DFT results

DFT (LDA) run on hexagonal MoTiN2 (P63/mmc), under biaxial strain of -2% in the (0001) plane finished: theoretical bandgap energy = 0.00 eV
hybrid DFT (HSE06) run on monoclinic Ti2ZrHfO8 (Pm) finished: theoretical bandgap energy = 4.49 eV
DFT (PBEsol) run on wolframite WNiO4, -0.75% [001] uniaxial strain finished: theoretical bandgap energy = 0.39 eV [experiment: unstrained WNiO4 (monoclinic wolframite, P2/c): band gap 3.0 eV (powder, 300 K, optical absorption)]
DFT (PBE) run on monoclinic Li6SiWO8 (Pm) finished: theoretical bandgap energy = 3.31 eV